Task: estimate the Stillinger-Weber (force field) result for 15R-ZnS (space group R3m) (+1.2% uniaxial strain along [11-20]).
Answer: average volume per atom 20 A^3/atom
When unstrained ZnS (15-layer polytype, R3m) is measured, the volume is 19.85 Å³/atom (diffraction).

Task: estimate the r²SCAN+D3(BJ) result for Cl₄GaHg (space group P-1).
Answer: average volume per atom 27 A^3/atom

Q: What does HSE06 give for CuHg2InSe4 (space group I-42m) (on the lattice of CuHg2GaSe4)?
A: The computed band gap is 0.4 eV.

Task: estimate the PBEsol result for CuPtZr₆ (space group Pm-3).
Answer: formation energy -0.3 eV per atom